Calculated properties

Formula; Space group; System; Functional; Remark; Result; experimental value
rutile-type zirconia(100) surface; -; thickness t = 9.7 Å; PBEsol; -; calculated minimum direct band gap 3.972 eV; bulk ZrO2 (monoclinic, P21/c): smallest direct gap 5.3 eV (electron energy loss spectroscopy)
GeBi2Sb2Te7; P3m1; neutral Ge-on-Bi antisite (site 1 of 2), 36-atom cell, from the pure elements; r2SCAN+rVV10; doubtful: it includes the strain energy of another functional's geometry; ΔEf 1.03 eV; -
Ca1 Se4 Zn3(010) surface; Amm2, No. 38; thickness t = 10.1 Å; PBE; -; surface energy 0.88 J m-2; -
Pt1 Se2 Te2 Ti1; Pm, No. 6; two-dimensional (2D) nanosheet, 1-layer; r2SCAN+D3(BJ); -; formation energy per atom -0.59 eV per atom; -
2H-aluminum nitride; -; Pb substituting for Al (PbAl), 6.25% Pb-doped, under +1% (0001) epitaxial strain; revPBE+D3(BJ); -; "net magnetic moment of the simulation cell (spin only) 1 μB; largest local magnetic moment (spin contribution) 0.217 μB"; -
rhombohedral bismuth(11-20) surface; -; thickness t = 6.9 Å; r²SCAN; -; ionization potential 4.61 eV; -
Ge2 Hf1 O8 Ti1; Immm, No. 71; neutral antisite Hf on the Ge sublattice (HfGe), calculated in a cell of 36 atoms; PBE0; -; "calculated largest spacing between adjacent energy levels near the Fermi level 4.207 eV; calculated gap between the highest occupied and lowest unoccupied levels 4.207 eV"; -
WSSe; R3m; sheet, 3 layers; PBE+D3(BJ); doubtful; conduction band minimum below the vacuum level 3.28 eV; -
In1 N3 Sc1 Y1; Imm2, No. 44; -; MACE-MPA-0 (machine-learned potential); -; formation energy per atom -1.11 eV per atom; -
In3 Sn1; Cmmm, No. 65; -; PET-OMat-S (machine-learned potential); doubtful: it relaxed to a cell whose proportions differ from the given one's by over 8%; formation energy per atom -0.01 eV per atom; -
lead sulfide (PbS); -; (001) slab, thickness of about 12 Å, with substitution of the outermost Pb by Cd; rev-vdW-DF2; -; calculated minimum direct band gap 1.348 eV; -
zinc silicon arsenide (ZnSiAs2); R3m, No. 160; Sb substituting for Zn (SbZn), 1 of 7 replaced; revPBE; doubtful: it includes the strain energy of another functional's geometry; substitution energy 1.69 eV; -
Cs1 K4(010) surface; C2/m, No. 12; thickness t = 7.4 Å; r²SCAN; -; calculated E_gap 0.00 eV; -
N2 Nb1 Ta1(10-10) surface; P-3m1, No. 164; thickness t = 7.5 Å; PBEsol; -; workfunction 4.30 eV; -
Hf1 S1 Se1; P3m1, No. 156; two-dimensional (2D) nanosheet, number of layers: 5; PBE; -; conduction band minimum below the vacuum level 5.19 eV; -
hafnium monosilicide (HfSi); C2/c, No. 15; -; PW91; -; DOS within ~0.4 eV of EF 0.312 states/eV per atom; -
As3 Ga4 P1; P-43m, No. 215; neutral antisite Ga on the P sublattice (GaP), calculated in a cell of 32 atoms; PBEsol; -; "average nearest-neighbor outward relaxation at the defect site 0.052 angstrom; largest atomic shift in the host crystal 0.052 angstrom"; -
gamma-GaSe; R3m; sheet, 2 layers; r2SCAN+rVV10; -; ionization potential 5.73 eV; GaSe (P-6m2): ionisation energy 5.4 eV (ultraviolet photoemission in ultrahigh vacuum)
AlB2-type magnesium diboride; P6/mmm, No. 191; Cd substituting for Mg (CdMg), 1 of 8 replaced; PBE+D3; doubtful: it includes the strain energy of another functional's geometry; substitution energy 2.13 eV; -
WMoSi4; Imma; -; PBEsol; without LO-TO splitting; highest Γ-point phonon frequency 443 cm^-1; -
Ge1 O4 Si1(100) surface; Cmmm, No. 65; thickness t = 12.3 Å; rigid-ion Morse (force field); -; surface energy 1.97 J m-2; -
Mn1 Se3 Th1; Cmcm, No. 63; P substituting for Se (PSe) (5-fold site), 16.7% P-doped; PBEsol; not the ground state; "DOS within ~0.4 eV of EF 0.491 states/eV per atom; spin polarization around the Fermi energy -11.31 %; net magnetic moment of the simulation cell (spin only) 6.406 μB; largest local magnetic moment (spin contribution) 3.607 μB"; -
rock-salt hafnium carbide(001) surface; Fm-3m, No. 225; thickness t = 13.9 Å; r2SCAN+SOC; -; DOS within ~0.2 eV of EF 0.113 states/eV per atom; -
CaAgAs; P-62m; -; r²SCAN; -; atomic volume 21.4 Å3/atom; volume 21.32 Å³/atom (diffraction)
β-yttrium disilicate; -; -; HSE06@PBE; -; calculated minimum direct band gap 6.692 eV; -
hexagonal gallium nitride; -; neutral O interstitial (O_{i}), calculated in a cell of 36 atoms; PBE; -; "calculated largest spacing between adjacent energy levels near the Fermi level 1.844 eV; calculated gap between the highest occupied and lowest unoccupied levels 1.844 eV"; undoped GaN (2H, P63mc): band gap 3.4 eV
B1 lithium fluoride; -; -; PBE; -; "length of lattice vector a 4.059 angstrom; density ρ 2.576 g/cm^3; average distance from each atom to its closest neighbor 2.030 angstrom; mean nearest-neighbour (NN) distance of fluorine for a coordination number of 6 2.030 angstrom"; a = 4.01 Å, density 2.63 g/cm³ (given as specific gravity)
silicon carbide (SiC); R3m, No. 160; neutral antisite C on the Si sublattice (CSi), biaxially strained by -1% in the (111) plane, cell of 54 atoms; PBE; -; "average nearest-neighbor outward relaxation at the defect site -0.213 angstrom; largest atomic shift in the host crystal 0.223 angstrom"; -
Ag2 In5(100) surface; C2/m, No. 12; thickness t = 5.0 Å; PBE; doubtful; DOS within ~0.2 eV of EF 0.548 states/eV per atom; -
S4 Se3 Sn2 Te1 Zr2; -; two-dimensional (2D) nanosheet; PET-OMat-S (machine-learned potential); -; formation energy per atom -0.82 eV per atom; -
Ru2 Si2 Y1; I4/mmm, No. 139; neutral Ru interstitial (Ru_{i}), 25-atom simulation cell, with respect to the elemental phases; rev-vdW-DF2; doubtful: it includes the strain energy of another functional's geometry; ΔEf 2.99 eV; -
Mo1 S1 Se1; P-6m2, No. 187; -; PBE+D3(BJ); -; "length of lattice vector a 3.210 angstrom; lattice parameter c 12.40 angstrom"; -